Simulation summary

Within DFT-r2SCAN, Cs₂Rb₇I₉ in No. 38 is found to have a volume per atom of 58 Å3/atom.
CsCl₂ in No. 139 was studied in r2SCAN+rVV10, where its volume per atom equals 37 Å3/atom.
Sc₃Ti₂Sb₃ in No. 193 was studied in DFT-PBEsol, where its volume per atom equals 20 Å3/atom.
Within DFT-PBE, PdSnF₆ in No. 148 is found to have a volume per atom of 16 Å3/atom.
Within r2SCAN+D4, NH₄PBr₄ in No. 2 is found to have a volume per atom of 21 Å3/atom.
Within r2SCAN+U+rVV10, FeIrCl₆ in No. 162 is found to have a volume per atom of 24 Å3/atom.
Within DFT-r2SCAN, Ra₂ThSbO₆ in No. 148 is found to have a volume per atom of 17 Å3/atom.
Within DFT-r2SCAN, Mn₉Fe₄Si₃ in No. 215 is found to have a volume per atom of 12 Å3/atom.
Within DFT-r2SCAN, RuPt₂Al₃ in No. 164 is found to have a volume per atom of 14 Å3/atom.
HfZrI6 in Pmm2 was studied in r2SCAN+rVV10, where its volume per atom equals 38 Å3/atom.
Within HSEsol, KAg2NbS4 in I-42m is found to have a volume per atom of 25 Å3/atom.
Within DFT-r2SCAN, La₂Ni₂O₅ in No. 15 is found to have a volume per atom of 13 Å3/atom.
HfSiO4 in I41/amd was studied in DFT-r2SCAN, where its volume per atom equals 11 Å3/atom. As measured, HfSiO4 (I41/amd) has a volume of 10.73 Å³/atom (diffraction).
Within DFT-r2SCAN, ScHfTc₂ in No. 225 is found to have a volume per atom of 17 Å3/atom.
RbRa₂Br₅ in No. 140 was studied in r2SCAN+rVV10, where its volume per atom equals 37 Å3/atom.
NaCoSeCl in No. 129 was studied in r2SCAN+rVV10, where its volume per atom equals 21 Å3/atom.